Q: What does HSE give for NbO(AsO4) in P4/n?
A: The theoretical least direct gap is 5.35 eV, the density is 4.55 g/cm³ and the energy above competing phases is 16 meV/atom.

Q: What does HSE give for Ca(BF4)2 in P4/nnc?
A: The theoretical least direct gap is 10.52 eV.

Q: What does HSE give for La₃AgSb₂Te₂ in Cc?
A: The theoretical least direct gap is 0.58 eV and the theoretical band gap with spin-orbit coupling is 0.39 eV.

Q: What does HSE give for GaAlTeO₆ in P4₂nm?
A: The theoretical least direct gap is 3.69 eV and the theoretical band gap with spin-orbit coupling is 3.70 eV.

Task: estimate the HSEsol result for MgZnGeSeBrCl3 in P3m1.
Answer: theoretical least direct gap 3.18 eV, theoretical band gap with spin-orbit coupling 2.83 eV, density 3.53 g/cm³ and energy above competing phases 47 meV/atom

Q: What does HSE give for Li₂Mg₅Ga₄Te₁₂ in I4̄?
A: The theoretical least direct gap is 2.38 eV and the theoretical band gap with spin-orbit coupling is 2.09 eV.

Task: estimate the r²SCAN+rVV10 result for Na2PtSe2 in Cmc21.
Answer: theoretical least direct gap 1.64 eV

Q: What does HSE give for delafossite copper scandium oxide in R3̄m?
A: The theoretical least direct gap is 3.65 eV.
As measured, CuScO2 (R-3m) has an optical gap of 3.88 eV (3-layer polytype, powder, UV-vis absorption spectra).

Q: What does HSE give for Pb₂Ac₂O₇ in Fd3̄m?
A: The theoretical least direct gap is 1.83 eV.

Q: What does HSE give for Pr₂Ti₃O₈Cl₂ in Pbcn (remark: 4f levels left out)?
A: The theoretical least direct gap is 4.71 eV.

Task: estimate the HSE result for Li₂LuHfN₃ in R3m.
Answer: theoretical least direct gap 3.00 eV and theoretical band gap with spin-orbit coupling 2.33 eV

Q: What does HSE give for cadmium(II) telluride in Pm3̄n?
A: The theoretical least direct gap is 1.53 eV.
In the lab, CdTe (zincblende, F-43m) shows a band gap of 1.49 eV (298 K, direct).

Task: estimate the r²SCAN+U result for AgWO₄ in P1̄.
Answer: theoretical least direct gap 0.57 eV

Q: What does r²SCAN+rVV10 give for RbLi11TaSb3S16 in P21?
A: The theoretical least direct gap is 2.62 eV.

Task: estimate the HSE result for Cs₇SbTe₂ in P2/m.
Answer: theoretical least direct gap 0.92 eV and theoretical band gap with spin-orbit coupling 0.86 eV

Task: estimate the HSE result for CrO(PO₄) in P4/n.
Answer: theoretical least direct gap 3.29 eV